Computed values

Task: estimate the Stillinger-Weber (force field) result for hexagonal ordered ZnS0.5Se0.5 in #186 (+1% (0001) biaxial strain).
Answer: volume 21.7 Å^3/atom

Q: What does MACE-MPA-0 (machine-learned potential) give for tetragonal potassium iron arsenide (KFe2As2) in #139?
A: The volume is 20.0 Å^3/atom.

Task: estimate the rigid-ion Morse (force field) result for orthorhombic zinc titanium oxide (ZnTiO3) in #74.
Answer: volume 10.2 Å^3/atom

Q: What does GGA-PBEsol give for tetragonal LaC2 in I4/mmm (+1.6% uniaxial strain along [001])?
A: The volume is 16.7 Å^3/atom.
In the lab, unstrained LaC2 (I4/mmm) shows a volume of 16.95 Å³/atom (diffraction).

Q: What does DFT-LDA give for Ga6P2As3Sb in P3m1?
A: The volume is 18.3 Å^3/atom.

Q: What does PET-MAD-S 1.6 (machine-learned potential) give for rhombohedral ordered Si0.5Ge0.25Sn0.25 in #160 (uniaxial [0001] strain of +0.5%)?
A: The volume is 24.2 Å^3/atom.

Q: What does GGA-PBEsol give for wurtzite ZnTe in #186?
A: The volume is 27.9 Å^3/atom.
When ZnTe (P63mc) is measured, the volume is 27.59 Å³/atom (diffraction).

Task: estimate the PET-OMat-S+D3(BJ) (machine-learned potential) result for rhombohedral SbI3 in R-3.
Answer: volume 40.4 Å^3/atom
In the lab, it shows a volume of 42.20 Å³/atom (diffraction).

Task: estimate the GGA-PBEsol result for hexagonal La-Y compound LaY2 in #187 (uniaxial [11-20] strain of +1.2%).
Answer: volume 32.6 Å^3/atom

Q: What does SevenNet-0 (machine-learned potential) give for monoclinic cobalt palladium nickel germanide (CoPd2NiGe4) in #6 (uniaxial [001] strain of -0.75%) (remark: doubtful: it relaxed to a cell whose proportions differ from the given one's by over 8%)?
A: The volume is 15.0 Å^3/atom.

Task: estimate the PET-MAD-S 1.6 (machine-learned potential) result for triclinic ordered Sn0.25Ge0.25Si0.5O2 in #1 (-0.5% (001) biaxial strain).
Answer: volume 15.1 Å^3/atom

Task: estimate the GGA-PBE result for monoclinic barium bismuth oxide (Ba2Bi2O5) in #14.
Answer: volume 20.0 Å^3/atom

Task: estimate the PBE+D3(BJ) result for W2S3Se in P3m1.
Answer: volume 18.0 Å^3/atom

Q: What does DFT-LDA give for cubic indium selenide (In2Se) in #224?
A: The volume is 45.2 Å^3/atom.

Task: estimate the DFT-LDA result for tetragonal HfSiO4 in #109 (pressure: 15 GPa).
Answer: volume 9.5 Å^3/atom
Experiment gives HfSiO4 (I41/amd) at ambient pressure a volume of 10.73 Å³/atom (diffraction).

Q: What does GGA-PBEsol give for Co2Pd2Fe in R3m?
A: The volume is 12.5 Å^3/atom.

Task: estimate the PBE+U result for tetragonal nickel lead oxide (Ni6PbO8) in #87.
Answer: volume 14.1 Å^3/atom

Task: estimate the SevenNet-l3i5 (machine-learned potential) result for PtNi3Si4 in Pm.
Answer: volume 12.9 Å^3/atom

Task: estimate the MACE-MPA-0 (machine-learned potential) result for alpha-Sn in Fd-3m.
Answer: volume 35.8 Å^3/atom
When it is measured, the volume is 34.19 Å³/atom (diffraction).

Task: estimate the PET-OMat-S (machine-learned potential) result for orthorhombic Ca-La-Al compound CaLaAl8 in #65.
Answer: volume 21.3 Å^3/atom

Q: What does SevenNet-l3i5+D3(BJ) (machine-learned potential) give for orthorhombic ordered Ge0.5Si0.5O2 in #65?
A: The volume is 8.6 Å^3/atom.

Task: estimate the PET-OMAD-S (machine-learned potential) result for orthorhombic InAl2PAs2 in #44.
Answer: volume 23.7 Å^3/atom

Task: estimate the GGA-PBEsol result for monoclinic Ag-Cu-Sn compound Ag5CuSn2 in #11 (uniaxial [001] strain of +2.4%).
Answer: volume 17.6 Å^3/atom

Q: What does PBE+D3 give for LuInGa2O6 in P-3m1?
A: The volume is 12.1 Å^3/atom.